Simulation summary

PbCdF$_{4}$ (P4/mmm, No. 123), at 10 GPa by r²SCAN → directionally averaged hole effective mass (harmonic mean) 2.170 m_0
CaGa$_{4}$O$_{7}$ (C2/c, No. 15), +2.4% uniaxial strain along [100], other dimensions held by PBEsol → strain-induced change in total energy 3.139 meV per atom, uniaxial tensile stress (negative in compression) 3.441 GPa
Pb6SSe4Te (Cm), at 4.5 GPa by HSE06 → calculated lowest direct band-gap energy E$_{dir}$ 0.610 eV
Zr2VAl3 (R-3m), spins alternating (0001) planes by PBEsol → calculated band gap E$_{g}$ 0.00 eV
Ag$_{7}$Cu$_{3}$ (C2/m, No. 12), at 12 GPa by r²SCAN → cell volume per atom 14.3 A^3/atom
CaTiF$_{6}$ (calcium fluorotitanate) (Fm$\bar{3}$m, No. 225), +2% biaxial strain in the (001) plane by HSE06 → cell volume per atom 18.3 A^3/atom; vs experiment: unstrained CaTiF6 (R-3m): volume 16.99 Å³/atom (diffraction)
WRu8 (I4/mmm), +3% shear strain between [001] and [110] by HSE12s → DOS near E$_{F}$ (about ±0.2 eV) 0.885 states/eV per atom
InBi (indium monobismuthide) (P4/nmm, No. 129) by WC → DOS near E$_{F}$ (about ±0.2 eV) 0.291 states/eV per atom, average band velocity magnitude at E$_{F}$ 6.597 10⁵ m/s